Computed values

| Formula | Space group | System | Theory | Remark | Result | experiment |
|---|---|---|---|---|---|---|
| Mg3In2SnO8 | Cm, #8 | neutral oxygen vacancy defect (Vac_O) (site 6 of 8), periodic cell with 28 atoms | B3PW91 | - | theoretical widest gap near the Fermi level 2.640 eV; theoretical gap between filled and empty levels 2.640 eV | - |
| BaHf2O5 | C2/m | Ca substituting for Ba (12-fold site), 1 in 6 | DD-r2SCANH | - | theoretical widest gap near the Fermi level 6.215 eV; theoretical gap between filled and empty levels 6.215 eV | - |
| CaSnO3 | R-3, #148 | copper substituting for calcium (Cu_Ca), substituted fraction x = 1/8 | hybrid DFT (HSE06) | doubtful | theoretical widest gap near the Fermi level 2.813 eV | undoped CaSnO3 (R-3): band gap 4.4 eV (powder, optical absorption) |
| Na2FeBr4 | Cmmm, #65 | tellurium substituting for bromine (Te_Br) (4-fold site), substituted fraction x = 1/16 | M11 | doubtful | theoretical widest gap near the Fermi level 5.922 eV | - |
| Sr2CuP2O8 | C2/m, #12 | arsenic substituting for phosphorus (As_P), substituted fraction x = 1/4 | SOGGA11 | not the ground state | theoretical widest gap near the Fermi level 3.201 eV; theoretical gap between filled and empty levels 0.000 eV | - |
| BaH2O7Cl2 | C2/c, #15 | selenium substituting for chlorine (Se_Cl), substituted fraction x = 1/4 | GW (G₀W₀@r2SCAN) | - | theoretical widest gap near the Fermi level 4.615 eV; theoretical gap between filled and empty levels 3.646 eV | - |
| Ge2N2O | Cm, #8 | selenium substituting for germanium (Se_Ge), substituted fraction x = 1/12 | hybrid DFT (HSE06) | - | theoretical widest gap near the Fermi level 3.398 eV; theoretical gap between filled and empty levels 3.398 eV | - |
| Al2Se5 | C2/m, #12 | neutral selenium vacancy defect (Vac_Se) (3-fold site), periodic cell with 42 atoms | SCAN+rVV10 | doubtful: the cell's symmetry or starting geometry may have kept it from a lower structure | theoretical widest gap near the Fermi level 1.594 eV; theoretical gap between filled and empty levels 1.594 eV | - |
| Al5NP4 | I-4 | neutral Al vacancy (next to 4 P), 30-atom cell | GW (G₀W₀@r2SCAN) | - | theoretical widest gap near the Fermi level 0.946 eV; theoretical gap between filled and empty levels 0.946 eV | - |
| Ag2GeTe3 | Cc, #9 | gallium substituting for germanium (Ga_Ge), substituted fraction x = 1/6 | hybrid DFT (HSE06) | - | theoretical widest gap near the Fermi level 0.327 eV; theoretical gap between filled and empty levels 0.000 eV | undoped Ag2GeTe3 (phase not stated): band gap 0.25 eV (existence of the compound disputed) |
| WMo3S2Te6 | Imm2, #44 | bromine substituting for tellurium (Br_Te) (next to 3 Mo), substituted fraction x = 1/12 | hybrid DFT (HSE06) | - | theoretical widest gap near the Fermi level 0.466 eV; theoretical gap between filled and empty levels 0.000 eV | - |
| In6Se5S | P3m1, #156 | gallium substituting for indium (Ga_In) (site 2 of 6), substituted fraction x = 1/18 | HSE06+D3(BJ) | - | theoretical widest gap near the Fermi level 1.204 eV; theoretical gap between filled and empty levels 1.204 eV | - |
| In3Ga5N8 | Pm, #6 | - | hybrid DFT (HSE06) | - | theoretical widest gap near the Fermi level 1.861 eV; theoretical gap between filled and empty levels 1.861 eV | - |
| tetragonal KNbO3 | - | nickel substituting for niobium (Ni_Nb), x_Ni = 25% | WC+U | doubtful: the moment doesn't fit the electron count, so bands are partly filled on this k-mesh | theoretical widest gap near the Fermi level 1.555 eV; theoretical gap between filled and empty levels 0.000 eV | - |
| orthorhombic perovskite LaGaO3 | - | selenium substituting for oxygen (Se_O) (site 2 of 2), substituted fraction x = 1/24 | hybrid DFT (HSE06) | doubtful: the cells may differ in a second way, such as a distortion that only some of them made, so their differences needn't come from the stated change | theoretical widest gap near the Fermi level 4.207 eV; theoretical gap between filled and empty levels 4.207 eV | undoped LaGaO3 (orthorhombic perovskite, Pnma): band gap 4.4 eV |
| MgSc2MoO6 | R3, #146 | neutral oxygen interstitial (O_i), periodic cell with 40 atoms | HISS | doubtful | theoretical widest gap near the Fermi level 2.385 eV | - |